According to DFT-LDA, the I_Se defect (next to 6 Sb) in Ge1 Sb2 Sc2 Se7 [P-3m1] (dopant: I, 4.76%) has a computed largest eigenvalue gap in the neighborhood of the Fermi level of 0.336 eV and a computed gap between the highest occupied and lowest unoccupied levels of 0.000 eV.

At the GGA-PBEsol level, the neutral O_i defect in BST50 (BaSrTi2O6) [Pm] (supercell size: 30 atoms) shows a computed largest eigenvalue gap in the neighborhood of the Fermi level of 1.938 eV and a computed gap between the highest occupied and lowest unoccupied levels of 1.938 eV. Experiment gives Ba0.5Sr0.5TiO3 (alloy, Pm-3m) an optical gap of 3.2 eV (film, spin-coated at 8000 rpm on Si(100), annealed 850 C, reflectance Tauc plot).

According to HSE06@PBE, B1 Ba1 F1 O3 Zn1 [P-6] has a computed largest eigenvalue gap in the neighborhood of the Fermi level of 5.375 eV and a computed gap between the highest occupied and lowest unoccupied levels of 5.375 eV. Experimentally, B1 Ba1 F1 O3 Zn1 (P-6) has an optical gap of 5.56 eV (UV cut-off).

According to GGA-PBE, the Hf_V defect (site 2 of 2) in a sheet of Mo1 O8 V2 (on 1 of 6 sublattice sites) has a computed largest eigenvalue gap in the neighborhood of the Fermi level of 1.221 eV and a computed gap between the highest occupied and lowest unoccupied levels of 0.481 eV.